DFT results

[DFT-LDA] vacancy-ordered double perovskite Rb₂ZrCl₆: calculated minimum vertical band gap = 3.335 eV
[DFT (PBEsol)] Mg₃PAs in #67, -3% (100) biaxial strain, out-of-plane dimension fixed: calculated minimum vertical band gap = 0.817 eV
[GLLB-SC] HfSnO₄ in #164, biaxially strained by +1% in the (0001) plane: calculated minimum vertical band gap = 4.261 eV
[DFT (PBEsol)] Bi4S3Te3, sheet, +2% uniaxial strain in its plane, at right angles to a shortest lattice vector: calculated minimum vertical band gap = 1.118 eV
[DFT (PBE)] Ga₃P₂As in #9, -3% (001) biaxial strain, out-of-plane dimension fixed: calculated minimum vertical band gap = 1.363 eV
[revPBE] YAlO3 in R-3, at 8 GPa: calculated minimum vertical band gap = 4.952 eV
[DFT (PBE)] KBe₂BO₃F₂ in #155: calculated minimum vertical band gap = 6.288 eV [experimental value: optical gap = 8.45 eV (UV absorption edge)]
[DFT (PBE)] PbZnS₂ in #166: calculated minimum vertical band gap = 0.904 eV
[GW (G0W0 from LDA)] rock-salt LiCl in Fm-3m, at 12 GPa: calculated minimum vertical band gap = 9.997 eV [experimental value: LiCl (Fm-3m) at ambient pressure: band gap = 9.4 eV]
[HSE06@PBE] coesite (SiO₂): calculated minimum vertical band gap = 7.778 eV [experimental value: SiO2 (P42/mnm): optical gap = 8.75 eV (single crystal, 290 K, optical absorption threshold)]
[DFT-LDA] Al3GaN4 in Pm-3m, at 12 GPa: calculated minimum vertical band gap = 2.119 eV [experimental value: Al0.75Ga0.25N (alloy, wurtzite, P63mc): band gap = 5.25 eV (film, 300 K, deep-UV photoluminescence)]
[DFT (PBEsol)] ZrSiC₂ in #156, in the unit cell of TiSiC₂: calculated minimum vertical band gap = 0.491 eV
[PBE0@PBE] CsHgSbSe₃ in #36, biaxially strained by +2% in the (100) plane: calculated minimum vertical band gap = 2.442 eV [experimental value: unstrained CsHgSbSe3 (Cmcm): band gap = 1.6 eV (powder, diffuse reflectance)]
[B3LYP] Na₂VNbO₆ in #225: calculated minimum vertical band gap = 2.122 eV
[revTPSS] Zn₅S₄Se in #160, under uniaxial strain of -1% in the [0001] direction: calculated minimum vertical band gap = 1.885 eV
[hybrid DFT (HSE06)] In₂AlB₃N₆ in #174: calculated minimum vertical band gap = 3.182 eV
[PBE0@PBE] elpasolite Rb₂NaAlF₆: calculated minimum vertical band gap = 10.28 eV
[HSE06@PBE] W₂MoO₉ in #65, +2.25% (001) biaxial strain, out-of-plane dimension fixed: calculated minimum vertical band gap = 2.376 eV
[PBE0] ScInN₂ in #166, under an applied pressure of 12 GPa: calculated minimum vertical band gap = 4.987 eV
[PBE0@PBE] tetragonal BaO₂ in #139, biaxially strained by +0.8% in the (100) plane: calculated minimum vertical band gap = 4.668 eV
[DFT (PBE)] Sc₃GaN₄ in #123: calculated minimum vertical band gap = 0.280 eV
[GLLB-SC] SnSi3CGe3 in Cm, -2.25% biaxial strain in the (001) plane: calculated minimum vertical band gap = 0.438 eV
[HSE06@PBE] Cd₄HgTe₅ in #44, uniaxially strained by +1.5% along [100], zero transverse strain: calculated minimum vertical band gap = 0.922 eV [experimental value: unstrained Cd4HgTe5 (alloy, F-43m): band gap = 1.05 eV (300 K, optical transmission)]
[HSE06@PBE] LuGaO₃ in #12: calculated minimum vertical band gap = 4.682 eV
[DFT (PBEsol)] wurtzite CdS: calculated minimum vertical band gap = 1.028 eV [experimental value: band gap = 2.4 eV (greenockite)]
[DFT (r2SCAN)] ScAlP₂ in #156, under an applied pressure of 1 GPa: calculated minimum vertical band gap = 2.132 eV
[DFT-LDA] In₃Cl₂I in #187: calculated minimum vertical band gap = 1.072 eV
[DFT (PBE)] MgH₂ in #74, relaxed from Imma: calculated minimum vertical band gap = 4.672 eV
[HSE06@PBE] Pb₂ZrSnO₆ in #8: calculated minimum vertical band gap = 3.694 eV
[PBEsol0] wurtzite GaN: calculated minimum vertical band gap = 3.624 eV [experimental value: band gap = 3.44 eV (wurtzite, 300 K)]
[DFT (PBEsol)] Mg3Zn2Cd3Te8 in Pm: calculated minimum vertical band gap = 1.050 eV
[DFT-LDA] AlB₄N₄P in #8, under an applied pressure of 2.5 GPa: calculated minimum vertical band gap = 1.261 eV